NiAs-type MgTe [P63/mmc] by GW (G0W0@PBEsol) -> theoretical Eg (direct) 2.911 eV [measured: MgTe (F-43m): band gap = 3.67 eV (2 K)]
tetragonal AgHf2InO6 [I-42m, tetragonal] by DFT (PBE) -> theoretical Eg (direct) 1.073 eV
trigonal CdPbTe2 [P3m1, trigonal] by DFT (PBEsol) -> theoretical Eg (direct) 1.273 eV
rhombohedral Li16NbOP8Ta [R3, rhombohedral], +0.5% biaxial strain parallel to (0001) by DFT (PBEsol) -> theoretical Eg (direct) 1.869 eV
aluminium nitride, nanosheet by DFT (r2SCAN) -> theoretical Eg (direct) 4.179 eV
cubic zinc thioindate [Fd-3m, cubic] by DFT (PBEsol) -> theoretical Eg (direct) 1.382 eV [measured: ZnIn2S4 (hexagonal, P63mc): band gap = 2.5 eV (powder, 300 K, UV-Vis diffuse reflectance)]
RbNa5S6 [Amm2], +1.5% biaxial strain in the (010) plane by hybrid DFT (HSE06) -> theoretical Eg (direct) 2.898 eV
MgZnSi2N4 [P21], -3% uniaxial strain along [001] by DFT (PBE) -> theoretical Eg (direct) 3.830 eV
rhombohedral AlGaO3 [R3c, rhombohedral] by DFT (r2SCAN) -> theoretical Eg (direct) 4.899 eV [measured: AlGaO3 (alloy, R-3c): band gap = 6.45 eV (film, XPS energy-loss onset)]
2H delafossite copper aluminum dioxide by r²SCANh -> theoretical Eg (direct) 3.773 eV
tetragonal Pb4SnTe5 [I4/mmm, tetragonal] by hybrid DFT (HSE06) -> theoretical Eg (direct) 0.734 eV [measured: Pb0.8Sn0.2Te (alloy, Fm-3m): band gap = 0.21 eV (300 K, p-type, electrolyte contact, near-surface region, capacitance-voltage extrapolation)]
orthorhombic CaF6Sr2 [Immm, orthorhombic], +3.6% biaxial strain parallel to (001) by DFT (PBE) -> theoretical Eg (direct) 6.929 eV
In8TeSeS6 [Cm], -1.5% biaxial strain in the (010) plane, other dimensions held by DFT (PBE) -> theoretical Eg (direct) 1.387 eV
wurtzite gallium mononitride, in the unit cell of AlN by GW (G0W0@PBEsol) -> theoretical Eg (direct) 3.785 eV [measured: unstrained GaN (P63mc): band gap = 3.4 eV (bulk)]
tetragonal Pb3S2Se [I4/mmm, tetragonal] by HSE06@PBE -> theoretical Eg (direct) 0.528 eV
tetragonal As2MgO6 [P42/mnm, tetragonal] by PBE0@PBE -> theoretical Eg (direct) 3.187 eV
alumotantite (aluminum orthotantalate), -1.6% biaxial strain parallel to (010) by hybrid DFT (HSE06) -> theoretical Eg (direct) 4.995 eV
tetragonal barium aluminum tantalate [P4/mmm, tetragonal], -2% biaxial strain parallel to (100) by HSE06@PBE -> theoretical Eg (direct) 2.999 eV
rhombohedral PbS3Sn4Te2 [R3m, rhombohedral] by HSE03 -> theoretical Eg (direct) 0.263 eV
tetragonal HfO6Pb2Zr [P4/mmm, tetragonal] by DFT (PBE) -> theoretical Eg (direct) 2.269 eV
cubic Li2Te4Zn3 [P-43m, cubic] by DFT (PBEsol) -> theoretical Eg (direct) 1.374 eV
cristobalite-type aluminium orthophosphate [I-4, tetragonal] by PBE0@PBE -> theoretical Eg (direct) 8.239 eV
InGaO3 [R3c] by MS2 -> theoretical Eg (direct) 2.018 eV [measured: InGaO3 (β-Ga2O3 type, C2/m): band gap = 3.3 eV (approximate)]
pyrite-type zinc diselenide [Pa-3, cubic] by HSE06@PBE -> theoretical Eg (direct) 1.792 eV
rhombohedral magnesium metasilicate [R32, rhombohedral], +2.4% axial strain along [1-100] at fixed cross-section by DFT (PBE) -> theoretical Eg (direct) 4.784 eV [measured: unstrained MgSiO3 (enstatite, Pbca): band gap = 8.8 eV (300 K, normal-incidence specular reflectance)]
Cd3PbS3Se [P3m1], on the lattice of Cd3HgS3Se by hybrid DFT (HSE06) -> theoretical Eg (direct) 2.424 eV
trigonal Al3B2N6Y [P3m1, trigonal] by DFT (PBEsol) -> theoretical Eg (direct) 2.474 eV
monoclinic hafnium zirconate [Pc, monoclinic] by vdW-DF -> theoretical Eg (direct) 4.088 eV
rhombohedral Cd2GeO6Sn [R3, rhombohedral], P = 4 GPa by hybrid DFT (HSE06) -> theoretical Eg (direct) 3.238 eV
diantimony trisulfide, nanosheet by MS2 -> theoretical Eg (direct) 1.073 eV
monoclinic C4PdPtRb4 [C2/m, monoclinic], strained +3% in shear between [010] and [100] by HSE06@PBE -> theoretical Eg (direct) 2.187 eV
monoclinic Ge3Si [P21/m, monoclinic] by DFT (r2SCAN) -> theoretical Eg (direct) 0.252 eV